formula & space group & case & theory & remark & result & lab value \\
\hline
SnPtO4 & - & neutral Sn vacancy in a sheet, 36-atom cell & r²SCAN+D3(BJ)-ATM & - & calculated HOMO-LUMO gap 0.281 eV & - \\
orthorhombic LaZr15Si8 & Imm2, orthorhombic & - & r2SCAN & - & cell length a 9.538 Å; b-axis lattice constant 10.71 Å; cell length c 9.340 Å & - \\
monoclinic Ag2SiTe3 & P21/c, monoclinic & (010)-oriented surface, 10.9-Å-thick slab & HSE06 & - & calculated minimum direct band gap 1.513 eV & - \\
Ta5Nb3Si6 & Amm2 & - & r2SCAN & - & theoretical density 10.05 g/cm^3; mean nearest-neighbour (NN) spacing 2.714 Å; cell length a 4.790 Å; b-axis lattice constant 4.790 Å; cell length c 19.47 Å; average distance between Nb and its 10 nearest neighbours 2.787 Å & - \\
Au7Cu2 & P-62m & - & PET-OMAD-S (machine-learned potential) & without LO-TO splitting & highest Γ-point phonon frequency 175 1/cm & - \\
tetragonal ordered Cd0.5Zn0.5Te & P-4m2, tetragonal & neutral antisite Cd on the Te sublattice (Cd(Te)) (next to 4 Cd), 32-site supercell & r2SCAN & doubtful: two programs disagree under PBEsol & cell spin magnetic moment 2 μ_B & - \\
tetragonal PdPtIn2 & P4/mmm, tetragonal & - & HSE06 & - & compression modulus 145 GPa & - \\
NbVW2Ti4C8 & C2/m & - & r2SCAN & - & theoretical density 8.136 g/cm^3; mean nearest-neighbour (NN) spacing 2.154 Å; cell length a 20.21 Å; b-axis lattice constant 3.062 Å; cell length c 5.293 Å; conventional unit cell angle β 95.06 degrees & - \\
cubic antiperovskite Ca3GeO & Pm-3m, cubic & - & r2SCAN & - & cell length a 4.704 Å & a = 4.728 Å (diffraction) \\
Ge & P43212 & Mn substituting for Ge (site 1 of 2), 1 in 48 & MACE-MPA-0 (machine-learned potential) & - & substitution energy E_sub 1.21 eV & - \\
CdHgIn8Sb8Se2 & Cm & - & PET-OMat-S (machine-learned potential) & - & heat of formation -0.17 eV per atom & - \\
triclinic Al3Sc6In2GaN12 & P-1, triclinic & - & rev-vdW-DF2 & - & electron effective mass 0.48 m0 & - \\
FeAl & Imma & (010) surface, 8.0 Å film & HSE06 & - & net spin moment 1.36 μB per atom & - \\
monoclinic HgWO4 & C2/c, monoclinic & N at the O position (N(O)) (4-fold site), 1 of 16 replaced & r²SCAN+rVV10 & - & cell spin magnetic moment 1 μ_B; maximum atom-resolved spin moment 0.698 μ_B & - \\
triclinic SnSi6C & P1, triclinic & neutral C monovacancy (V(C)), pure-element reservoirs, 32-atom supercell & HSE06 & doubtful: it includes the strain energy of another functional's geometry & defect formation energy -0.81 eV & - \\
Sr2Cu3S5 & Immm & - & r2SCAN & - & heat of formation -1.05 eV per atom & - \\
hexagonal Mg14CuAl & P-6m2, hexagonal & neutral antisite Al on the Mg sublattice (Al(Mg)) (next to 12 Mg), 48-site supercell & r²SCAN+D3(BJ) & - & N(E) within ~0.4 eV of E_F 0.330 states/eV per atom & - \\
trigonal ordered Ga0.5Al0.5Se0.5S0.5 & P3m1, trigonal & neutral S self-interstitial (S(i)), 36-site supercell & HSE06+D3(BJ) & - & calculated largest gap near E_F 1.807 eV; calculated HOMO-LUMO gap 1.807 eV & - \\
monoclinic CsAsH & C2/m, monoclinic & Sb at the As position (Sb(As)), 1 of 12 replaced & PBEsol & - & calculated largest gap near E_F 0.493 eV; calculated HOMO-LUMO gap 0.493 eV & - \\
tetragonal Sr2AgCu3P4 & P-4m2, tetragonal & neutral Cu monovacancy (V(Cu)) (4-fold site), pure-element reservoirs, 30-atom supercell & PET-MAD-S 1.6 (machine-learned potential) & - & defect formation energy 0.77 eV & - \\
monoclinic Mg2Cr2O7 & C2/m, monoclinic & - & PBEsol+DMFT & - & calculated VBM–CBM gap 0.00 eV & - \\
ZnTiN2 & I-42d & neutral Ti-on-Zn antisite, 40-atom cell & r2SCAN & - & average displacement of first-nearest-neighbor atoms away from the defect site -0.092 Å; maximum host-atom displacement Δr_max 0.095 Å & - \\
1T-TiS2 & P-3m1, trigonal & - & LDA & - & calculated HOMO-LUMO gap 0.000 eV & - \\
orthorhombic MgGa2GeN4 & Pmm2, orthorhombic & - & PBEsol & - & V/N 11.6 Å^3/atom & - \\
hexagonal LaAg3Al2 & P6/mmm, hexagonal & Au at the Ag position (Au(Ag)), dopant: Au, 16.7% & WC & - & N(E) within ~0.4 eV of E_F 0.555 states/eV per atom & - \\
cubic ScAuAgGa & F-43m, cubic & - & LDA & - & N(E) within ~0.2 eV of E_F 0.389 states/eV per atom; average Fermi velocity 6.476 10⁵ m/s & - \\
Heusler MnRu2Ga & - & (110)-oriented surface, 6.3-Å-thick slab & r2SCAN & not the ground state & mean nearest-neighbour (NN) spacing 2.528 Å; film thickness t from the outermost nuclear positions 4.540 Å; minimum atomic pair distance r_min 2.465 Å & - \\
rhombohedral ordered Cd0.8Zn0.2Se0.2Te0.8 & R3m, rhombohedral & (11-20)-oriented surface, 4.5-Å-thick slab & LDA & - & conduction band minimum below the vacuum level 3.57 eV & - \\
wurtzite CdSe & P63mc, hexagonal & - & DD-RSH-CAM & - & calculated largest gap near E_F 1.997 eV; calculated HOMO-LUMO gap 1.997 eV & band gap = 1.7 eV (300 K) \\
tetragonal ordered PbSe0.5Te0.5 & I41/amd, tetragonal & (001)-oriented surface, 9.4-Å-thick slab & TASK & - & conduction band minimum below the vacuum level 3.17 eV & - \\
hexagonal Ti3Ir2Zn3 & P-62m, hexagonal & (10-10)-oriented surface, 12.0-Å-thick slab & PBEsol+DMFT & - & max. long-lived d moment (PM state) 0.310 μ_B; largest instantaneous d-shell moment m_inst 1.657 μ_B; ratio of the quasiparticle effective mass to the band mass 1.175 & - \\
rhombohedral VCo3 & R-3m, rhombohedral & (0001)-oriented surface, 8.0-Å-thick slab & r2SCAN & doubtful & E_vac − E_F 4.90 eV & - \\